crystal; symmetry; case; functional; remark; result; lab value
Hf6Mn7Cd8; P-1; -; r2SCAN; -; cell volume per atom 19 A^3/atom; -
triclinic Mn4Y3CaSrNaK2O16; P-1; -; r2SCAN; -; "shear modulus μ 63 GPa; Young's modulus (Y) 161 GPa"; -
Sc3W2Si4; P41212; -; r2SCAN; -; cell volume per atom 16 A^3/atom; -
orthorhombic AlZn2CdNaSe5; P2_12_12_1; -; r2SCAN; -; calculated band gap Eg 2.0 eV; -
HP3-silicon disulfide; -; -; r2SCAN+rVV10; -; ΔEf -0.7 eV atom⁻¹; SiS2 (Ibam): formation enthalpy -250 kJ/mol, or -0.88 eV/atom (298 K, thermochemical tables)
triclinic InBe2HgCuTe5; P1; point defect H(i); the study of a defect (r2SCAN, against HSE06's band edges); -; E_form (mid-gap Fermi level, growth conditions favoring the defect) 1.79 eV; -
tetragonal Al3In3SiS8; P4_222; -; r2SCAN+rVV10; -; bulk modulus 33 GPa; -
trigonal ordered AgGa0.5Al0.5O2; P-3m1; -; r2SCAN; -; ΔEf -1.8 eV atom⁻¹; -
hexagonal lithium silver gallium oxide LiAgGa2O4; P6_3/mmc; -; r2SCAN; -; "shear modulus μ 56 GPa; Young's modulus (Y) 149 GPa"; -
hexagonal Th6Pr4H6Se15; P6_3/m; -; HSE06; 4f levels left out; calculated band gap Eg 1.9 eV; -
tetragonal Cu2KAsSe4; I-42m; -; r2SCAN+rVV10; -; calculated band gap Eg 0.4 eV; -
cubic barium bismuth scandium oxide Ba2BiScO6; Fm-3m; (100)-oriented surface, against: water; r2SCAN+rVV10; "from the mean of two faces 1.6 eV apart; about 1.2 eV more on a face of like energy"; "IE (semilocal DFT) 5.05 eV; semilocal EA 2.62 eV"; -
triclinic Al3Ga8MgCa11Si12AsN36; P1; -; r2SCAN; -; bulk modulus 170 GPa; -
trigonal scandium indium boride ScInB; P-3m1; -; r2SCAN; -; ΔEf -0.6 eV atom⁻¹; -
monoclinic Mg2V2O7 (magnesium pyrovanadate); P2_1/c; -; HSE06; -; calculated band gap Eg 4.2 eV; -
cubic scandium aluminum oxide Sc3AlO6; Ia-3; -; r2SCAN; -; "mass density 3.87 g cm⁻³; energy above the convex hull of competing phases 62 meV per atom; cohesive energy 6.93 eV atom⁻¹"; -
wurtz-stannite CdLi2SiS4; -; -; r2SCAN+rVV10; -; "mass density 2.88 g cm⁻³; energy above the convex hull of competing phases -31 meV per atom; cohesive energy 3.84 eV atom⁻¹"; density 2.88 g/cm³ (orthorhombic, X-ray density)
triclinic Na3LuY2P6S18; P-1; -; DD-r2SCANH with spin-orbit coupling; -; calculated band gap Eg 4.1 eV; -
BaTeSe3; Pnma; -; r2SCAN+rVV10; -; "shear modulus μ 15 GPa; Young's modulus (Y) 41 GPa"; -
monoclinic intermetallic Mn5Fe2; C2/c; -; r2SCAN; -; cell volume per atom 13 A^3/atom; -
monoclinic ordered Zn2In0.5Al0.5AsSe2; C2; -; r2SCAN; -; "Eb (hydrogenic donor) 13.8 meV; effective donor Bohr radius aD 48.5 angstrom; static dielectric constant for point-charge screening 10.7"; -
tetragonal Ni2La2SrB2ON2; I4/mmm; -; r2SCAN+rVV10; the magnetic order is undecided; magnetization M 0.1 μB per atom; -
orthorhombic V7TaAlGd7O32; Fmm2; (110)-oriented surface; r2SCAN; -; surface energy 1.8 J m-2; -
HfMo3C3; Pm-3m; -; r2SCAN; -; cell volume per atom 12 A^3/atom; -